Simulation summary

Cs3Rb2CuSb2 in R-3m; DFT (PBEsol) (remark: without LO-TO splitting); highest-frequency Γ mode without LO–TO splitting: 235 cm-1
Cd2ZnO3 in Cc, No. 9, at 5 GPa; DFT (r2SCAN) (remark: without LO-TO splitting); highest-frequency Γ mode without LO–TO splitting: 551 cm-1
iodine pentafluoride in Cmc2_1, No. 36; r²SCAN+D3(BJ) (remark: without LO-TO splitting); highest-frequency Γ mode without LO–TO splitting: 689 cm-1
Cu6ZnGa in P-6m2, No. 187; DFT (PBEsol) (remark: without LO-TO splitting); highest-frequency Γ mode without LO–TO splitting: 249 cm-1
Ga3Al2As3P2 in Cm, No. 8; DFT (r2SCAN) (remark: without LO-TO splitting); highest-frequency Γ mode without LO–TO splitting: 432 cm-1
Li3PSSe3 in Cm, No. 8; DFT (PBEsol) (remark: without LO-TO splitting); highest-frequency Γ mode without LO–TO splitting: 508 cm-1
L10 TaIr; AM05 (remark: without LO-TO splitting); highest-frequency Γ mode without LO–TO splitting: 181 cm-1
C16 RhZr2; HISS (remark: without LO-TO splitting); highest-frequency Γ mode without LO–TO splitting: 214 cm-1
tritin tetroxide in P2_1/c, No. 14, +2% uniaxial strain along [001], other dimensions held; rVV10 (remark: without LO-TO splitting); highest-frequency Γ mode without LO–TO splitting: 637 cm-1; vs measured: Sn3O4 (monoclinic, P21/c): highest zone-centre phonon 700 cm⁻¹ (film, 295 K, Raman)
La6As2SbBi3 in C2/m, No. 12, at 6 GPa; DFT (r2SCAN) (remark: without LO-TO splitting); highest-frequency Γ mode without LO–TO splitting: 167 cm-1
Zr2Co2NiIr in C2/m, No. 12; SevenNet-0 (machine-learned potential) (remark: without LO-TO splitting); highest-frequency Γ mode without LO–TO splitting: 271 cm-1
Ni4Au in R-3m, No. 166, at 6 GPa; DFT (PBEsol) (remark: without LO-TO splitting); highest-frequency Γ mode without LO–TO splitting: 311 cm-1
RbCl2 in C2/m; BEEF-vdW (remark: without LO-TO splitting); highest-frequency Γ mode without LO–TO splitting: 339 cm-1
In4Ga2N5As in P3m1; DFT (PBEsol) (remark: without LO-TO splitting); highest-frequency Γ mode without LO–TO splitting: 609 cm-1
CsNaIn2Si2 in P4mm, No. 99; GAM (remark: without LO-TO splitting); highest-frequency Γ mode without LO–TO splitting: 272 cm-1
strontium oxide in P6_3/mmc, No. 194; PET-OMAD-S (machine-learned potential) (remark: without LO-TO splitting); highest-frequency Γ mode without LO–TO splitting: 315 cm-1; vs measured: SrO (Fm-3m): highest zone-centre phonon 227 cm⁻¹ (infrared dielectric response)
chromium disulfide in Pa-3, No. 205; SevenNet-l3i5 (machine-learned potential) (remark: without LO-TO splitting); highest-frequency Γ mode without LO–TO splitting: 303 cm-1
SrCdOTe in P6_3mc, No. 186, on the lattice of SrZnOTe; DFT (r2SCAN) (remark: without LO-TO splitting); highest-frequency Γ mode without LO–TO splitting: 549 cm-1
niobium monoxide in Pm-3m, No. 221, +1% uniaxial strain along [111], other dimensions held; DFT (PBEsol) (remark: without LO-TO splitting); highest-frequency Γ mode without LO–TO splitting: 494 cm-1
TiNi2Si2 in I4/mmm, No. 139; DFT (LDA) (remark: without LO-TO splitting); highest-frequency Γ mode without LO–TO splitting: 577 cm-1
Ga4Al3Sb7 in R3m, No. 160; DFT (PBEsol) (remark: without LO-TO splitting); highest-frequency Γ mode without LO–TO splitting: 325 cm-1
Co8N in Fm-3m, No. 225, +3% shear strain between [001] and [110]; DFT (r2SCAN) (remark: without LO-TO splitting); highest-frequency Γ mode without LO–TO splitting: 518 cm-1
FeZn5 in R32, No. 155; DFT (r2SCAN) (remark: not the ground state; without LO-TO splitting); highest-frequency Γ mode without LO–TO splitting: 235 cm-1
KTlAg4Nb2S8 in Pm, No. 6; DFT (PBEsol) (remark: without LO-TO splitting); highest-frequency Γ mode without LO–TO splitting: 443 cm-1
Ga4Pb in I4/m, No. 87; DFT (r2SCAN) (remark: without LO-TO splitting); highest-frequency Γ mode without LO–TO splitting: 156 cm-1
Ti2Rh in I4/mmm, No. 139, -2% uniaxial strain along [001]; hybrid DFT (HSE06) (remark: without LO-TO splitting); highest-frequency Γ mode without LO–TO splitting: 383 cm-1
CsOsF6 in R-3, +3% uniaxial strain along [1-100], other dimensions held; DFT (PBEsol) (remark: without LO-TO splitting); highest-frequency Γ mode without LO–TO splitting: 662 cm-1
Ni3Ag2Bi in P-6m2; SevenNet-0 (machine-learned potential) (remark: without LO-TO splitting); highest-frequency Γ mode without LO–TO splitting: 218 cm-1
calcium tungstate in I4_1/a, No. 88; DFT (r2SCAN) (remark: without LO-TO splitting); highest-frequency Γ mode without LO–TO splitting: 925 cm-1; vs measured: highest zone-centre phonon 910 cm⁻¹ (spontaneous Raman)
RbLaO2 in R3m, No. 160; DFT (r2SCAN) (remark: without LO-TO splitting); highest-frequency Γ mode without LO–TO splitting: 419 cm-1
V4GaSnC2 in P-6m2, No. 187; hybrid DFT (HSE06) (remark: without LO-TO splitting); highest-frequency Γ mode without LO–TO splitting: 684 cm-1
Ruddlesden-Popper Ba2SnO4 in I4/mmm, +1.5% shear strain between [001] and [100]; DFT (PBEsol) (remark: without LO-TO splitting); highest-frequency Γ mode without LO–TO splitting: 601 cm-1